When In2Al4P3Sb3 in No. 156 is calculated with HSE06, the computed minimum direct energy gap is 0.246 eV. We ran HSE06 on HfTiB4 in P6/mmm (remark: doubtful: it includes the strain energy of another functional's geometry) and found that its enthalpy of formation is -1.12 eV atom⁻¹. We ran rSCAN on α-tantalum hemicarbide and found that its density of states within about 0.2 eV of the Fermi energy is 0.234 states/eV per atom. We ran r2SCAN on In3BN2SbP in Cm (remark: without LO-TO splitting) and found that its maximum zone-center phonon frequency (no LO-TO splitting) is 822 cm-1. We ran BLYP on Al4InNPAs3 in Cm (on the lattice of Al4GaNPAs3) and found that its computed VBM–CBM gap is 1.01 eV. We ran PBEsol on Li6SbAs in No. 164 (2 + 2 superlattice) and found that its density is 2.823 g/cm3, its average nearest-neighbor distance ⟨d_NN⟩ is 2.598 Å, its lattice constant a is 4.499 Å, its cell parameter along the c axis is 15.99 Å, its mean nearest-neighbour (NN) distance of antimony for a coordination number of 11 is 2.811 Å and its mean nearest-neighbour (NN) distance of arsenic for a coordination number of 11 is 2.758 Å. When Be5Se2Te3 in No. 119 is calculated with PBEsol, the computed minimum direct energy gap is 1.811 eV. We ran PBEsol on HSE06 bands+SOC on Hf2N2S in No. 164 (+1.5% uniaxial strain along [0001]) and found that its electron mobility averaged over all directions at 300 K is 144.8 cm² V⁻¹ s⁻¹, its electron mobility μ_e in the loading direction at T = 300 K is 94.56 cm² V⁻¹ s⁻¹, its average electron mobility perpendicular to the stress at 300 K is 170.0 cm² V⁻¹ s⁻¹, its isotropically averaged hole mobility (T = 300 K) is 151.3 cm² V⁻¹ s⁻¹, its longitudinal hole mobility μ_h (along the stress, T = 300 K) is 193.6 cm² V⁻¹ s⁻¹ and its mean transverse hole mobility μ_h (⊥ loading axis, T = 300 K) is 130.2 cm² V⁻¹ s⁻¹. We ran LDA on BN in P-6m2 (+1% uniaxial strain along [0001]) and found that its strain-induced change in total energy is -0.009 meV/atom and its tension-positive uniaxial stress is 0.287 GPa. When In4AlN5 in No. 160 (-4.5% uniaxial strain along [1-100], other dimensions held) is calculated with r2SCAN (remark: without LO-TO splitting), the maximum zone-center phonon frequency (no LO-TO splitting) is 799 cm-1. When fct iron platinum (at 12 GPa) is calculated with WC, the net spin moment is 1.59 μ_B/atom. Experimentally, FePt (P4/mmm) at ambient pressure has a net moment of 1.7 μB/atom. We ran PBEsol on orthorhombic lanthanum tantalate (+1% uniaxial strain along [010]) and found that its lowest ω_opt(Γ) (< 0 if imaginary) is 55.90 cm-1, its direction-averaged optical dielectric constant is 5.140 and its n_∞ (orientational average) is 2.267. In the lab, unstrained LaTaO4 (monoclinic P21/c) shows an electronic permittivity of 4.63 (ceramic, 300 K, infrared reflectivity fit). When RbMgSbCl6 in No. 149 is calculated with PBEsol (remark: without LO-TO splitting), the maximum zone-center phonon frequency (no LO-TO splitting) is 294 cm-1. We ran r2SCAN on LuWO4 in No. 65 and found that its density of states within about 0.2 eV of the Fermi energy is 0.421 states/eV per atom, its G_VRH is 84.21 GPa, its Young's modulus (Voigt–Reuss–Hill average) is 222.4 GPa, its Poisson's ratio ν_H in the Hill approximation is 0.321, its polycrystalline longitudinal sound velocity is 5.844 km/s and its transverse sound velocity v_t of the polycrystalline aggregate is 3.002 km/s. When 1T-tantalum diselenide is calculated with vdW-DF-cx, the lowest ω_opt(Γ) (< 0 if imaginary) is 155.0 cm-1. When MoSi2-type Au2Al is calculated with r2SCAN, the density of states within about 0.2 eV of the Fermi energy is 0.222 states/eV per atom and the mean magnitude of the group velocity on the Fermi surface is 12.31 10⁵ m/s.